DFT results

AsSb3 (Cm), +0.5% biaxial strain in the (100) plane
functional: PBE
remark: doubtful
density of electronic states g(E) within roughly 0.2 eV on either side of the Fermi level: 0.074 states/eV per atom

Ti$_{12}$Cd$_{2}$TlSn (P-6m2, no. 187)
functional: MACE-MPA-0 (machine-learned potential)
bulk modulus B: 110 GPa

cubic Cs$_{2}$AgSbCl$_{6}$, +5.4% shear strain between [110] and [001]
functional: PBEsol
conduction-band effective mass: 0.35 mₑ

La$_{2}$ScAlO$_{6}$ (P4/mmm, no. 123)
functional: PBEsol
formation energy: -3.43 eV/atom

Ga$_{3}$AsSb$_{2}$ (P3m1, no. 156)
functional: PBEsol
remark: doubtful
crystal density: 5.487 g cm⁻³

FeCo$_{7}$ (P4/mmm, no. 123), -0.5% uniaxial strain along [100]
functional: PBEsol
unit cell dimension c: 6.986 Å
crystal density: 9.268 g cm⁻³
average nearest-neighbor distance ⟨d$_{NN}$⟩: 2.441 Å
distance from iron to the closest atom in its first coordination shell: 2.451 Å
maximum first-shell bond length around iron: 2.483 Å
strain averaged over the two transverse directions: 0.195 %

Ga3PAsSb (P3m1)
functional: PBEsol
atomic volume: 23.7 Å³ per atom

beta-Si$_{3}$N$_{4}$, -1% biaxial strain in the (10-10) plane
functional: PBE
atomic volume: 10.5 Å³ per atom
experimental value: unstrained Si3N4 (P63/m): volume 10.39 Å³/atom (200 K, diffraction)

In$_{7}$P$_{5}$As$_{2}$ (R3m, no. 160)
functional: MACE-MPA-0 (machine-learned potential)
formation energy: -0.23 eV/atom

NaAg$_{2}$Br$_{2}$I (P3m1, no. 156), +3% biaxial strain in the (11-20) plane
functional: SevenNet-0 (machine-learned potential)
atomic volume: 28.3 Å³ per atom

Mg2C (Fm-3m)
functional: WC
atomic volume: 13.3 Å³ per atom

HfZrTi2O8 (I-4)
functional: GW (G0W0 from PBEsol)
calculated smallest direct gap: 5.131 eV

AuNiO$_{2}$ (P6$_{3}$/mmc, no. 194), +3% uniaxial strain along [1-100], other dimensions held
functional: PBEsol
density of electronic states g(E) within roughly 0.2 eV on either side of the Fermi level: 0.520 states/eV per atom
spin polarization near E$_{F}$: 59.23 %
maximum site-projected spin moment: 0.673 Bohr magnetons
uniaxial stress (+ tensile, − compressive): 6.107 GPa

L12 AgPt3 (Pm-3m)
functional: MACE-MPA-0 (machine-learned potential)
formation energy: 0.06 eV/atom

InSbTe$_{3}$ (C2/m, no. 12)
functional: r²SCAN+D3(BJ)
remark: doubtful
density of electronic states g(E) within roughly 0.2 eV on either side of the Fermi level: 0.243 states/eV per atom

Sr$_{2}$TiNbSe$_{6}$ (P-3m1, no. 164)
functional: PET-OMAD-S (machine-learned potential)
C11: 68.64 GPa
C12: 51.14 GPa
C13: 23.12 GPa
C33: 91.86 GPa
C44: -22.36 GPa

B3N2P (Imm2), +4.5% shear strain between [001] and [100]
functional: MACE-MPA-0 (machine-learned potential)
lowest ω$_{opt}$(Γ) (< 0 if imaginary): 284.1 1/cm

ordered Mo$_{0.75}$W$_{0.25}$S$_{2}$, isolated sheet, +1.6% biaxial strain in its plane
functional: PBE
valence band maximum below the vacuum level: 5.76 eV

SnSi3 (R3), on the lattice of GeSi3
functional: LDA
calculated energy band gap: 0.00 eV

TaVO$_{4}$ (P2$_{1}$/c, no. 14)
functional: PET-OMat-S (machine-learned potential)
atomic volume: 11.6 Å³ per atom

Pd2AuAg (Fm-3m)
functional: LDA
remark: doubtful
density of electronic states g(E) within roughly 0.2 eV on either side of the Fermi level: 0.555 states/eV per atom
mean magnitude of the group velocity on the Fermi surface: 3.670 10⁵ m/s

ordered Cd$_{0.4}$Mg$_{0.6}$O (I-4m2, no. 119)
functional: PET-OMat-S (machine-learned potential)
atomic volume: 14.0 Å³ per atom

Bi$_{2}$RuCoO$_{6}$ (C2/m, no. 12), at 3 GPa
functional: HSE06
calculated energy band gap: 0.00 eV

La$_{2}$TiMnO$_{6}$ (Fm-3m, no. 225)
functional: MACE-MPA-0 (machine-learned potential)
lowest ω$_{opt}$(Γ) (< 0 if imaginary): -248.4 1/cm